First-principles data

DFT (r2SCAN) gives Au substituting for Ni in CoNiSi4 (P4/mmm) (1 in 4) an average DOS within approximately ±0.4 eV of the Fermi level of 0.159 states/eV per atom.

WC predicts that manganese antimonide (P63/mmc) has an average DOS within approximately ±0.4 eV of the Fermi level of 0.884 states/eV per atom, a spin polarization near EF of -34.40 % and a maximum local spin moment of 2.891 μ_B. When it is measured, the ordered moment is 3.3 μB (NiAs type, powder, for Mn, 293 K, magnetic form factor extrapolated to zero scattering vector, neutron diffraction).

DFT (PBEsol) gives the point defect Ru_Al× in TiNbRu4Al2 (R-3m) (32-atom cell) an average DOS within approximately ±0.4 eV of the Fermi level of 0.417 states/eV per atom.

DFT (PBE) predicts that the point defect Au_Ru in GdRu2Si2 (I4/mmm) (10% Au) has an average DOS within approximately ±0.4 eV of the Fermi level of 0.504 states/eV per atom, a spin polarization near EF of -13.00 %, a net spin magnetisation per cell of 35.3 μ_B and a maximum local spin moment of 6.802 μ_B.

r2SCAN+rVV10 gives P substituting for N (site 6 of 6) in Hf2ZrTa3N6 (P3m1) (1 in 24) an average DOS within approximately ±0.4 eV of the Fermi level of 0.283 states/eV per atom.

DFT (r2SCAN) gives epsilon-Au3In an average DOS within approximately ±0.4 eV of the Fermi level of 0.293 states/eV per atom.

DFT (r2SCAN) predicts that the point defect V_P× (4-fold site) in orthorhombic tungsten diphosphide (36-atom cell) has an average DOS within approximately ±0.4 eV of the Fermi level of 0.293 states/eV per atom.

rev-vdW-DF2 predicts that the point defect Bi_Se in TaSeTe (R3m) (8.33% Bi) has an average DOS within approximately ±0.4 eV of the Fermi level of 0.551 states/eV per atom.

DFT (PBEsol) gives a two-dimensional crystal of HfSeTe an average DOS within approximately ±0.4 eV of the Fermi level of 0.215 states/eV per atom.

PW91 predicts that ditungsten boride (I4/mcm) (under -2% of biaxial strain in the (001) plane) has an average DOS within approximately ±0.4 eV of the Fermi level of 0.545 states/eV per atom.

DFT (PBEsol) gives the point defect Ru_Co in RhCo (P-6m2) (1 in 18) an average DOS within approximately ±0.4 eV of the Fermi level of 1.252 states/eV per atom, a spin polarization near EF of -4.88 %, a net spin magnetisation per cell of 38.55 μ_B and a maximum local spin moment of 1.951 μ_B.

DFT (PBE) gives sodium (Im-3m) an average DOS within approximately ±0.4 eV of the Fermi level of 0.438 states/eV per atom, a shear modulus (VRH average) of 4.40 GPa, an isotropic Young's modulus in the Voigt–Reuss–Hill (VRH) scheme of 11.44 GPa, a C11 of 12.52 GPa, a C12 of 8.15 GPa and a C44 of 7.00 GPa. Measurements on it find a shear modulus of 2.1 GPa (Voigt-Reuss-Hill average of measured elastic constants), a Young's modulus of 6.8 GPa (bcc, 298 K), a C11 of 7.68 GPa (bcc, single crystal, 298 K), a C12 of 6.22 GPa (cubic, single crystal, 299 K) and a C44 of 4.19 GPa (single crystal, 299 K, adiabatic).